With WC, we obtain for CsBrF2 (space group R-3m, no. 166) an effective mass of electrons of 1.27 mₑ.

With r2SCAN+rVV10, we obtain for KLaZrSnO6 (space group I-4, no. 82) (+2% biaxial strain in the (110) plane, other dimensions held) a computed electronic band gap of 4.0 eV.

Calculations on ZrVSe4 (space group P2/m, no. 10) with OFR2 (remark: doubtful: it includes the strain energy of another functional's geometry) yield an E_f of -1.1 eV per atom.

Calculations on LuSiNO2 (space group Imma, no. 74) with HSE06 yield a mean atomic volume of 9 Å3/atom.

When AlSb (F-43m) is measured, the formation enthalpy is -50.4 kJ/mol, or -0.2612 eV/atom (298 K, tabulated standard enthalpy). Calculations on AlSb (space group Cmcm, no. 63) with SG4 yield an E_f of 0.0 eV per atom.

With GW (G₀W₀@r2SCAN), we obtain for MgBePbGeAs4 (space group C2, no. 5) (on the lattice of MgBeSnPbAs4) (remark: doubtful) a computed min. direct gap of 0.500 eV.

With PBE, we obtain for Rb4Ni7Sn2 (space group R-3m, no. 166) a largest on-site spin moment of 0.720 μ_B.

With HSE06, we obtain for ordered Mn2Ga0.5Al0.5N (space group P-6m2, no. 187) a magnetic moment per atom of 1.5 μ_B/atom.

Calculations on SrCu3Si4O12 (space group Im-3, no. 204) with vdW-DF2 yield a magnetic moment per atom of 0.1 μ_B/atom.

Calculations on Ni5Al6 (space group Immm) with PBEsol yield a bulk modulus K of 155 GPa.

With PBEsol+DMFT, we obtain for MnPtCu2 (space group P4/mmm, no. 123) (at 10 GPa) a maximum long-time d-shell magnetic moment in the paramagnetic phase of 3.785 μ_B and a largest unscreened (instantaneous) d-shell local moment of 3.893 μ_B.

Calculations on LuAu2 (space group P6/mmm, no. 191) (+3.6% uniaxial strain along [0001]) with PET-OMat-S (machine-learned potential) yield a mean atomic volume of 22 Å3/atom.